Q: What does r²SCAN+U give for Zn2MnPuO6 (C2/c)?
A: The atomic volume is 12 A^3/atom.

Task: estimate the r2SCAN result for ScPd4Cu (Cmmm).
Answer: atomic volume 15 A^3/atom

Q: What does r2SCAN give for Sr₃TeO₆ (R3̄)?
A: The atomic volume is 15 A^3/atom.
As measured, Sr3TeO6 (P-1) has a volume of 14.36 Å³/atom (296 K, diffraction).

Q: What does r²SCAN+U give for AgCoPaO₄ (Imma)?
A: The atomic volume is 14 A^3/atom.